When TiNbO4 in I41md, No. 109 is calculated with PBE, the ρ_calc is 4.971 g/cm³, the ⟨dNN⟩ is 2.002 Å, the lattice parameter along the a axis is 6.740 Å, the lattice constant c is 6.022 Å and the Ti-site bond length averaged over the 6 nearest neighbours is 2.015 Å.

When Hf2TiO6 in Immm is calculated with PBE, the ρ_calc is 8.871 g/cm³, the ⟨dNN⟩ is 2.135 Å, the lattice parameter along the a axis is 3.551 Å, the lattice parameter b is 5.000 Å, the lattice constant c is 10.56 Å and the Ti-site bond length averaged over the 8 nearest neighbours is 2.132 Å.

We ran PBEsol on L11 PtAg in R-3m and found that its ρ_calc is 16.14 g/cm³, its ⟨dNN⟩ is 2.776 Å, its lattice parameter along the a axis is 2.776 Å, its lattice constant c is 14.02 Å and its smallest separation between any platinum atom and another atom is 2.776 Å.

When NaCuO4 in Amm2, No. 38 is calculated with PBEsol, the ρ_calc is 3.764 g/cm³, the ⟨dNN⟩ is 1.855 Å, the lattice parameter along the a axis is 3.408 Å, the lattice parameter b is 3.179 Å, the lattice constant c is 12.26 Å and the Na-site bond length averaged over the 6 nearest neighbours is 2.515 Å.

We ran PBEsol on MgIr2O4 in Fd-3m (+3% biaxial strain in the (001) plane) and found that its ρ_calc is 9.548 g/cm³, its ⟨dNN⟩ is 2.071 Å, its minimum first-shell coordination distance d_min of O is 2.070 Å, its maximum first-shell O–neighbour separation r_max is 2.084 Å and its (001) out-of-plane strain is -4.507 %.

When Mg4GeHfO8 in P3m1, No. 156 is calculated with PBE, the ρ_calc is 4.729 g/cm³, the ⟨dNN⟩ is 1.917 Å, the lattice parameter along the a axis is 6.110 Å, the lattice constant c is 5.172 Å and the Hf-site bond length averaged over the 4 nearest neighbours is 1.957 Å.

We ran PBE on Ti3Ni3GeSi2 in P-6 and found that its ρ_calc is 6.138 g/cm³, its ⟨dNN⟩ is 2.436 Å, its lattice parameter along the a axis is 6.171 Å, its lattice constant c is 3.679 Å and its Ni-site bond length averaged over the 12 nearest neighbours is 2.661 Å.

When LaAlO3 (perovskite, R-3c) is measured, the density is 6.532 g/cm³ (from unit-cell volume). We ran PBEsol on LaAlO3 in P63/mmc, No. 194 and found that its ρ_calc is 5.316 g/cm³, its ⟨dNN⟩ is 1.965 Å, its lattice parameter along the a axis is 3.700 Å, its lattice constant c is 11.27 Å and its smallest separation between any aluminum atom and another atom is 1.769 Å.

We ran PBEsol on RbW2O6 in Fm-3m, No. 225 (-1.5% (001) biaxial strain) and found that its ρ_calc is 8.005 g/cm³, its ⟨dNN⟩ is 2.008 Å, its minimum first-shell coordination distance d_min of O is 1.911 Å, its maximum first-shell O–neighbour separation r_max is 1.949 Å and its (001) out-of-plane strain is 0.445 %.

When Sc2GaAlO6 in R3 is calculated with PBE, the ρ_calc is 4.446 g/cm³, the ⟨dNN⟩ is 1.955 Å, the lattice parameter along the a axis is 5.170 Å, the lattice constant c is 13.68 Å and the Ga-site bond length averaged over the 3 nearest neighbours is 1.954 Å.

In the lab, NbAs2 (C2/m) shows a density of 7.41 g/cm³ (monoclinic) and a = 9.356, b = 3.383, c = 7.797 Å (powder X-ray diffraction, on the paper's own axes). When NbAs2 in C2/m, No. 12 (starting from the C2 structure) is calculated with PBEsol, the ρ_calc is 7.594 g/cm³, the ⟨dNN⟩ is 2.597 Å, the lattice parameter along the a axis is 9.334 Å, the lattice parameter b is 3.361 Å, the lattice constant c is 7.770 Å and the conventional unit cell angle β is 119.4 deg.

In the lab, As (A7, R-3m) shows a density of 5.72 g/cm³ (298 K). When As in Pm-3m, No. 221 is calculated with PBE, the ρ_calc is 6.053 g/cm³, the ⟨dNN⟩ is 2.739 Å, the lattice parameter along the a axis is 2.739 Å and the As-site bond length averaged over the 6 nearest neighbours is 2.739 Å.

When Nb2CN in Pmmm (Pmmm order) is calculated with PBEsol, the ρ_calc is 8.177 g/cm³, the ⟨dNN⟩ is 2.198 Å, the lattice parameter along the a axis is 3.128 Å, the lattice parameter b is 4.414 Å and the lattice constant c is 9.346 Å.

When Al3GaAs4 in R3m is calculated with PBE, the ρ_calc is 3.962 g/cm³, the ⟨dNN⟩ is 2.482 Å, the lattice parameter along the a axis is 4.057 Å, the lattice constant c is 39.72 Å and the Al-site bond length averaged over the 4 nearest neighbours is 2.482 Å.

When Pb8C5Ge3 in Pm, No. 6 (under 10 GPa pressure) is calculated with r2SCAN, the ρ_calc is 10.54 g/cm³, the ⟨dNN⟩ is 2.162 Å and the average Pb-site bond length (first coordination sphere) is 2.333 Å.

We ran PBE on Ba2ZrSnO6 in P4/mmm, No. 123 (P4/mmm ordered phase, 67% dissimilar pairs) and found that its ρ_calc is 6.519 g/cm³ and its ⟨dNN⟩ is 2.268 Å.

In the lab, HfN (Fm-3m) shows a density of 14.1 g/cm³ and a = 4.51 Å (NaCl type, powder, 302 K, X-ray diffraction). When δ-HfN is calculated with r2SCAN, the ρ_calc is 13.93 g/cm³, the lattice parameter along the a axis is 4.511 Å and the Hf-site bond length averaged over the 6 nearest neighbours is 2.256 Å.

When In2GaAlSb4 in Pm, No. 6 is calculated with PBEsol, the ρ_calc is 5.359 g/cm³, the ⟨dNN⟩ is 2.693 Å, the lattice parameter along the a axis is 7.335 Å, the lattice parameter b is 4.452 Å, the lattice constant c is 7.719 Å and the conventional unit cell angle β is 90.02 deg.

When SnGe2S3 in I4/mmm, No. 139 is calculated with PBE, the ρ_calc is 4.547 g/cm³, the ⟨dNN⟩ is 2.643 Å, the lattice parameter along the a axis is 3.954 Å, the lattice constant c is 16.83 Å and the S-site bond length averaged over the 6 nearest neighbours is 2.799 Å.

When wurtzite SnC is calculated with rev-vdW-DF2, the ρ_calc is 6.685 g/cm³, the ⟨dNN⟩ is 2.191 Å, the lattice parameter along the a axis is 3.576 Å, the lattice constant c is 5.863 Å and the smallest separation between any tin atom and another atom is 2.191 Å.

We ran PBE on Pb6MgZnSe8 in P2/m, No. 10 and found that its ρ_calc is 7.429 g/cm³, its ⟨dNN⟩ is 2.976 Å, its lattice parameter along the a axis is 7.377 Å, its lattice parameter b is 4.243 Å, its lattice constant c is 14.24 Å and its conventional unit cell angle β is 99.88 deg.

We ran PBEsol on W4VN5 in I4/m and found that its ρ_calc is 14.34 g/cm³, its ⟨dNN⟩ is 2.102 Å, its lattice parameter along the a axis is 6.854 Å, its lattice constant c is 4.222 Å and its W-site bond length averaged over the 6 nearest neighbours is 2.185 Å.

Experimentally, MgF2 (P42/mnm) has a density of 3.148 g/cm³ (sellaite, artificial material) and a = 4.621 Å (tetragonal). We ran PBE on rutile MgF2 and found that its ρ_calc is 3.058 g/cm³, its ⟨dNN⟩ is 2.010 Å, its lattice parameter along the a axis is 4.684 Å, its lattice constant c is 3.084 Å and its smallest separation between any magnesium atom and another atom is 2.010 Å.

When TiZrMoSi6 in P2, No. 3 is calculated with r2SCAN, the ρ_calc is 5.102 g/cm³, the ⟨dNN⟩ is 2.555 Å, the lattice parameter along the a axis is 4.770 Å, the lattice parameter b is 6.594 Å, the lattice constant c is 4.786 Å and the conventional unit cell angle β is 119.2 deg.

When Pb2ZrSnO6 in Pmm2, No. 25 is calculated with LDA, the ρ_calc is 8.702 g/cm³, the ⟨dNN⟩ is 2.114 Å, the lattice parameter along the a axis is 4.074 Å, the lattice parameter b is 8.110 Å, the lattice constant c is 4.160 Å and the Sn-site bond length averaged over the 5 nearest neighbours is 2.030 Å.

When HfSi3O8 in Fmm2, No. 42 is calculated with PBEsol, the ρ_calc is 2.646 g/cm³, the ⟨dNN⟩ is 1.642 Å, the lattice parameter along the a axis is 5.462 Å and the lattice parameter b is 12.96 Å.

We ran PBE on TaW3N4 in P-3m1, No. 164 and found that its ρ_calc is 15.72 g/cm³, its ⟨dNN⟩ is 2.183 Å, its lattice parameter along the a axis is 2.869 Å, its lattice constant c is 11.69 Å and its W-site bond length averaged over the 6 nearest neighbours is 2.186 Å.

When Al2S2Se in P-3m1, No. 164 is calculated with PBE+D3(BJ), the ρ_calc is 2.976 g/cm³, the ⟨dNN⟩ is 2.267 Å, the lattice parameter along the a axis is 3.646 Å, the lattice constant c is 9.549 Å and the Al-site bond length averaged over the 4 nearest neighbours is 2.300 Å.

Experiment gives NiTe2 (P-3m1) a density of 7.575 g/cm³ (hexagonal, 300 K) and a = 3.869, c = 5.308 Å (melonite, cadmium iodide type). When 1T-NiTe2 is calculated with rev-vdW-DF2, the ρ_calc is 7.681 g/cm³, the ⟨dNN⟩ is 2.592 Å, the lattice parameter along the a axis is 3.865 Å, the lattice constant c is 5.245 Å and the Ni-site bond length averaged over the 6 nearest neighbours is 2.592 Å.

We ran PBEsol on Sc4Se3Te3 in C2 and found that its ρ_calc is 5.253 g/cm³, its ⟨dNN⟩ is 2.719 Å, its lattice parameter along the a axis is 11.52 Å, its lattice parameter b is 6.762 Å, its lattice constant c is 6.953 Å and its conventional unit cell angle β is 111.0 deg.

We ran LDA on Sc2BiAlO6 in R3, No. 146 and found that its ρ_calc is 6.257 g/cm³, its ⟨dNN⟩ is 1.987 Å, its lattice parameter along the a axis is 5.303 Å, its lattice constant c is 13.79 Å and its Bi-site bond length averaged over the 6 nearest neighbours is 2.367 Å.

When InBN2 in P3m1, No. 156 is calculated with r2SCAN, the ρ_calc is 6.040 g/cm³, the ⟨dNN⟩ is 1.705 Å, the lattice parameter along the a axis is 3.068 Å, the lattice constant c is 5.181 Å and the B-site bond length averaged over the 4 nearest neighbours is 1.753 Å.